Simulation summary

At the r2SCAN+SOC level, orthorhombic Ag2GeSTe2 (Cmc21) (remark: doubtful: the gap is so narrow that the bands may be inverted) shows an electron effective mass of 0.10 m0.
At the r²SCAN level, hexagonal scandium gallium oxide (Sc3GaO) (P63/mmc) shows an a of 6.124 angstrom and a unit-cell parameter c of 5.102 angstrom.
According to PBEsol, a (10-11)-oriented surface of rhombohedral YTi6Sn4 intermetallic (R-3m) (14.5 Å film) has a vacuum work function of 3.9 eV.
According to r²SCAN, the neutral Li interstitial in hexagonal CuY3SiSe7 (P63) (24-atom cell) has a calculated width of the largest electronic gap close to EF of 1.784 eV and a calculated E_LUMO − E_HOMO of 0.000 eV.
According to r2SCAN+D3(BJ), a neutral Mg vacancy in MgHgS2 (I-42d) (40-atom cell, from the pure elements) has a defect formation enthalpy ΔHf of 6.2 eV.
At the LDA level, Sn substituting for Ga in GaAl2BN4 (I-4) (1 in 5) shows a calculated width of the largest electronic gap close to EF of 2.990 eV and a calculated E_LUMO − E_HOMO of 0.000 eV.
At the r²SCAN level, a (11-20)-oriented surface of rhombohedral AlGa2B2As5 (R3m) (5.6 Å film) shows a surface energy of 0.7 J/m^2.
According to PBEsol+D3, H3SeBr (R3m) (remark: doubtful: it relaxed to a cell whose proportions differ from the given one's by over 8%) has a Hill shear modulus of 10.33 GPa, a Young's modulus E in the Hill approximation of 27.15 GPa, an elastic stiffness coefficient c11 of 57.12 GPa, an elastic stiffness coefficient c12 of 19.84 GPa, an elastic stiffness coefficient c13 of 17.59 GPa and an elastic stiffness coefficient c33 of 21.90 GPa.
Experiment gives GeS (orthorhombic (GeS-type, Pnma)) an ionisation energy of 5.7 eV (photoemission). According to r2SCAN+rVV10, a free-standing 2D crystal of trigonal GeS (P3m1) (3 layers) (remark: doubtful) has an E_vac − E_VBM of 6.4 eV.
According to PBEsol, neutral Bi on the Ca site (9-fold site) in orthorhombic Ca5Si2Bi (Fmmm) (32-atom cell, from the pure elements) has a defect formation enthalpy ΔHf of 1.0 eV.
According to r2SCAN+SOC, a (010)-oriented surface of orthorhombic copper titanium germanide (CuTiGe) (Pnma) (5.7 Å film) has an electronic DOS in a window of about ±0.2 eV centered on the Fermi energy of 0.736 states/eV per atom.
At the MACE-MPA-0 (machine-learned potential) level, BeHg2PbS4 (P-42m) shows an ω_max(Γ) of the simulation cell of 413.1 cm⁻¹.
According to PBEsol, a neutral O interstitial in CsScHgF6 (P312) (27-atom cell, from the pure elements) has a defect formation enthalpy ΔHf of 2.1 eV.
According to r²SCAN, tetragonal ZnMg2BN3 (I4/mmm) has an optical transition energy (median) of 6.762 eV and a mixing enthalpy with respect to P4/mmm Mg3BN3 and P4/mmm Zn3BN3 of -16.54 meV per atom.
At the r²SCAN level, the (010) surface of CuGeSiP3 (Cm) (5.6 Å film) shows a nearest-neighbor distance averaged over all atoms of 2.248 angstrom, a z_max − z_min of the slab's atomic positions of 4.460 angstrom and a minimum atomic pair distance r_min of 2.195 angstrom.
According to PET-OMAD-S (machine-learned potential), In replacing Sc in cubic barium scandium oxide (BaScO3) (Pm-3m) (1 in 8) has a substitution energy of 5.4 eV.